Formula & Space group & Case & Theory & Remark & Result & lab value \\
\hline
La2Ni7 & R-3m & - & r²SCAN & - & E$_f$ -0.3 eV atom⁻¹ & La2Ni7 (P63/mmc): formation enthalpy -216 kJ/mol \\
Sc$_5$Ag$_4$Zn(101) slab & P4/mmm & 6.6 Å film & GGA-PBEsol & - & specific surface energy 1.6 J m-2 & - \\
Mg$_4$AgGa$_5$(110) slab & P4/mmm & 6.3 Å film & r2SCAN+SOC & doubtful: it includes the strain energy of another functional's geometry & specific surface energy 0.8 J m-2 & - \\
Co4Pt3 & I4/mmm & - & MACE-MPA-0 (machine-learned potential) & - & average volume per atom 13 A^3/atom & - \\
V$_2$AuS$_4$(100) slab & Imm2 & 6.3 Å film & WC & - & WF 4.9 eV & - \\
CaScTiPt$_2$(100) slab & I-4m2 & 8.7 Å film & rev-vdW-DF2 & - & specific surface energy 1.5 J m-2 & - \\
Zn$_2$Al$_3$ & P-3m1 & - & GGA-PBEsol & - & bulk elastic modulus 82 GPa & - \\
NiAs-type TiSe & - & - & DFT-LDA & - & density of states within about 0.2 eV of the Fermi energy 0.692 states/eV per atom; average band velocity magnitude at E$_F$ 2.428 10⁵ m/s & - \\
Na3GaI4 & I4/mmm & neutral Na vacancy (site 1 of 2), 32-atom cell & BEEF-vdW & doubtful: the moment doesn't fit the electron count, so bands are partly filled on this k-mesh & total magnetic moment per cell 0.542 Bohr magnetons; maximum atom-resolved spin moment 0.039 Bohr magnetons & - \\
La3Pt3Ni & Imm2 & (100) surface, 6.0 Å film & PET-OMat-S (machine-learned potential) & - & specific surface energy 1.0 J m-2 & - \\
BaPtZn$_3$(100) slab & I4mm & 6.6 Å film & HSE & doubtful: it includes the strain energy of another functional's geometry & specific surface energy 0.7 J m-2 & - \\
ordered In$_{0.6}$Al$_{0.4}$N & I-4m2 & neutral vacant Al site (Va$_{Al}$), 50-atom cell, from the pure elements & HSE & doubtful: it includes the strain energy of another functional's geometry & ΔE$_f$ 9.1 eV & - \\
Pt6CuSb & P4/mmm & Co substituting for Pt (next to 4 Cu and 8 Pt), 1 in 24 & PBEsol+DMFT & - & largest lasting magnetic moment of any d shell in the paramagnetic regime 1.767 Bohr magnetons; highest instantaneous on-site magnetic moment of the d electrons 1.971 Bohr magnetons & - \\
MnPdS$_2$(11-20) slab & R-3m & 7.8 Å film & GGA-PBEsol & - & total magnetic moment per atom 0.5 μ_B/atom & - \\
HfTa2NbC4 & R3m & - & r²SCAN & - & calculated band gap 0.0 eV & - \\
MgMn$_2$O$_8$ & - & W on the Mn site (W$_{Mn}$) in a sheet, 1 in 6 & r2SCAN+rVV10 & doubtful: the run may have ended in a false, metastable or unconverged electronic or spin state & maximum atom-resolved spin moment 0.436 Bohr magnetons & - \\
NiAu$_5$(100) slab & C2/m & 4.4 Å film & PET-OMat-S (machine-learned potential) & doubtful: the cell's symmetry or starting geometry may have kept it from a lower structure & specific surface energy 1.0 J m-2 & - \\
BaYZn$_2$Ge$_2$ & P6$_3$/mmc & neutral vacant Y site (Va$_{Y}$), 36-atom cell, from the pure elements & HSE & doubtful: it includes the strain energy of another functional's geometry & ΔE$_f$ 3.0 eV & - \\
Cu$_2$ZnSnO$_4$ & Pmm2 & - & r2SCAN+D3(BJ) & - & density of states within about 0.4 eV of the Fermi energy 0.148 states/eV per atom; spin polarisation of the electronic states near the Fermi level -0.54 %; maximum atom-resolved spin moment 0.628 Bohr magnetons & - \\
ZrNbRu$_2$ & P4/mmm & neutral Nb-on-Zr antisite defect (Nb$_{Zr}$), 32-atom cell, from the pure elements & r²SCAN & - & ΔE$_f$ 1.0 eV & - \\
YTi$_2$Rh$_3$(110) slab & P4/mmm & 8.7 Å film & r²SCAN & - & specific surface energy 1.6 J m-2 & - \\
V$_2$O$_5$ & C2/m & - & r²SCAN & - & calculated minimum vertical band gap 2.268 eV & V2O5 (Pmmn): smallest direct gap 2.3 eV (powder, diffuse reflectance) \\
Au$_2$Al & Fmmm & - & EAM (force field) & - & average volume per atom 17 A^3/atom & - \\
YZnRhGe$_2$ & I-4m2 & - & DFT-LDA & - & average volume per atom 17 A^3/atom & - \\